First-principles data

rhombohedral Ca4As2ClI (R-3m) by HSE -> formation energy -1.68 eV per atom
monoclinic La4SbP2Se (P2/m) by DFT-LDA -> density of states within about 0.2 eV of the Fermi level 0.296 states/eV per atom
Pb2HgZn2Se5 (R3m) by GGA-PBEsol -> formation energy -0.38 eV per atom
rhombohedral Be3CdHg3S7 (R3m), +1% uniaxial strain along [0001] by SevenNet-0 (machine-learned potential) -> volume 21.3 Å³ per atom
trigonal Sn2Pt3S5Se5 (P3m1) by HSE06+D3 -> calculated band gap 0.83 eV
orthorhombic Ti3CrCN (Amm2), spins up-up-down by HSE -> density of states within about 0.4 eV of the Fermi level 0.311 states/eV per atom, spin polarisation near the Fermi level -9.57 %, largest spin moment on one atom 1.703 μB
Mo2Ga2C (P63/mmc) by BEEF-vdW -> density of states within about 0.2 eV of the Fermi level 0.429 states/eV per atom
tetragonal YCrCo6 (P4/mmm) by GGA-PBEsol (remark: doubtful) -> calculated band gap 0.00 eV
orthorhombic MgZnO2 (Pmmn) by HSE06@PBE -> calculated smallest direct gap 4.772 eV [experiment: MgZnO2 (alloy, P63mc): band gap = 4.5 eV (film)]
tetragonal Sr2Ca2Sb2Se (I4/mmm) by r²SCAN -> volume 35.0 Å³ per atom
tetragonal Co2WSi3 (P-4m2), -0.8% biaxial strain in the (001) plane by HSE -> calculated band gap 0.54 eV
KLaSn2O6 (P4/mmm), -2.4% uniaxial strain along [100] by MACE-MPA-0 (machine-learned potential) -> volume 13.6 Å³ per atom